We ran DFT (PBEsol) on Ta2MnPd9 in I4/mmm (remark: not the ground state) and found that its net moment is 0.41 μB/atom.
We ran r2SCAN+rVV10 on Mn3Sn in P63/mmc and found that its density of states within about 0.2 eV of the Fermi level is 0.771 states/eV per atom, its spin polarisation near the Fermi level is -51.26 % and its largest spin moment on one atom is 3.724 μB. Experiment gives it an ordered moment of 3 μB (for Mn, by neutron diffraction).
When Rb3FeO4 in I4/mmm is calculated with DFT-LDA, the largest spin moment on one atom is 2.837 μB.
When an isolated sheet of WMo2ReS8 (uniaxial strain of +1% parallel to the shortest primitive vector) is calculated with DFT (PBEsol), the work function is 4.05 eV.
We ran DFT (PBEsol) on Zr3SnN in Cmcm and found that its energy of formation is -1.16 eV/atom.
When Sc3PbO in Pm-3m is calculated with MGGAC, the calculated band gap is 0.00 eV.
We ran r2SCAN meta-GGA on PtCo5Al6 in Cmmm (at the lattice parameters of PtRu5Al6) and found that its calculated band gap is 0.00 eV.
When Mn3Co4Ge in P4/mmm is calculated with SOGGA, the density of states within about 0.2 eV of the Fermi level is 0.610 states/eV per atom, the spin polarisation near the Fermi level is 90.28 % and the largest spin moment on one atom is 2.876 μB.
When La2ScAlO6 in I4/m is calculated with RPA@r2SCAN, the energy of formation is -3.70 eV/atom.
When HfAu5 in Cmmm is calculated with PET-OMat-S (machine-learned potential), the lowest optical phonon at the zone centre (negative if imaginary) is 51.92 cm⁻¹.
We ran r2SCAN meta-GGA on Li3AsSSe3 in Cm and found that its hole mass (harmonic mean over directions) is 1.003 m_e.
When Sn3Ge5Se8 in Cm (Cm ordering, 75% unlike pairs) is calculated with r2SCAN+rVV10, the calculated band gap is 1.01 eV.
When WTa2Si2C5 in R3m (on the lattice of WTi2Si2C5) is calculated with DFT (PBEsol), the density of states within about 0.2 eV of the Fermi level is 0.381 states/eV per atom.
We ran HSE06+D3(BJ) on NbNO2F6 in C2/m (at the lattice parameters of VNO2F6) and found that its calculated smallest direct gap is 6.068 eV.
When Li2BaSiO4 (barium lithium orthosilicate) in I-42m ((100) in-plane biaxial strain of -2%) is calculated with HSE06 hybrid DFT, the calculated band gap is 6.47 eV.
When Y2Si2O7 (YDS) in Fd-3m is calculated with HSE12s, the calculated band gap is 7.05 eV.
When HfRu3C in Pm-3m (-0.8% biaxial strain in the (110) plane) is calculated with r2SCAN meta-GGA, the volume is 13.2 Å³/atom.
When Li2CeN2 in P-3m1 is calculated with DFT (PBEsol), the energy of formation is -1.06 eV/atom.
We ran TASK on PbSnS2 in Amm2 ((001) in-plane biaxial strain of +1%) and found that its mean electron mass is 0.24 m_e.
We ran PET-OMat-S (machine-learned potential) on Y2CoCuO6 in R-3 and found that its lowest optical phonon at the zone centre (negative if imaginary) is 50.48 cm⁻¹.
We ran DFT-LDA on MgTl2CdF6 in P4/mmm (at 3 GPa) and found that its calculated smallest direct gap is 3.626 eV.
When ZrAuSb in Pnma is calculated with r2SCAN meta-GGA, the lowest optical phonon at the zone centre (negative if imaginary) is 35.12 cm⁻¹.
We ran DFT-LDA on Sn (elemental tin) in Cmcm ((001) in-plane biaxial strain of +3%) and found that its density of states within about 0.4 eV of the Fermi level is 0.176 states/eV per atom.
We ran DFT (PBEsol) on RhIn3 in Pnma (at 4 GPa) and found that its calculated band gap is 0.00 eV.
When Rb2K2AuBr2Cl in P2/m ((001) in-plane biaxial strain of +1.2%) is calculated with DFT (PBEsol), the mean in-plane stress, positive in tension is 0.210 GPa.
We ran AM05 on FePb in P6/mmm (spins parallel) and found that its net moment is 1.07 μB/atom.
When Pd5Sn in Pmmn is calculated with r2SCAN meta-GGA, the energy of formation is -0.36 eV/atom.
We ran r2SCAN+rVV10 on Zr3Te2 in I4/mmm (remark: doubtful: it includes the strain energy of another functional's geometry) and found that its energy of formation is -0.85 eV/atom.
We ran DFT (PBEsol) on V3Cr2Al in P4/mmm (remark: without LO-TO splitting) and found that its top optical phonon is 367 cm-1.
When La5SbBi4 in I4/m is calculated with MACE-MPA-0 (machine-learned potential), the energy of formation is -1.11 eV/atom.
When V2Ir5Mn in Amm2 is calculated with PET-OMat-S (machine-learned potential), the volume is 13.7 Å³/atom.
When Cs2RuF6 in P-3m1 is calculated with CHGNet 0.3.0 (machine-learned potential), the shear modulus (Hill average) is 7.07 GPa, the Young's modulus (Hill average) is 18.65 GPa, the elastic constant C11 is 29.99 GPa, the elastic constant C12 is 13.99 GPa, the elastic constant C13 is 10.59 GPa and the elastic constant C33 is 25.74 GPa.